First-principles data

Calculations on simple cubic elemental antimony with PET-MAD-S 1.6 (machine-learned potential) yield a volume of 29.3 Å³/atom. Experimentally, it has a volume of 31.55 Å³/atom (diffraction). Calculations on PbMgSSe (space group Pm) with rev-vdW-DF2 yield a volume of 24.8 Å³/atom. Calculations on monoclinic O5 Pb2 Te1 (space group No. 15) with PBEsol yield a volume of 14.7 Å³/atom. Experimentally, it has a volume of 14.66 Å³/atom (diffraction). With PBEsol, we obtain for cubic Ga1 Mo1 Ta2 (space group No. 225) a volume of 16.3 Å³/atom. With PET-OMAD-S (machine-learned potential), we obtain for orthorhombic Nb1 O4 W1 (space group No. 65) (uniaxial [100] strain of -0.75%) a volume of 11.3 Å³/atom. Calculations on orthorhombic Br1 Cs1 Ge1 I2 (space group No. 47) (under an applied pressure of 2 GPa) with PW91 yield a volume of 36.8 Å³/atom. With PBEsol, we obtain for cubic Co3 Fe5 (space group No. 229) (under biaxial strain of -1.5% in the (111) plane) a volume of 10.8 Å³/atom. With PBEsol, we obtain for monoclinic C1 N4 Zr5 (space group No. 12) (under biaxial strain of +2% in the (100) plane) a volume of 12.3 Å³/atom.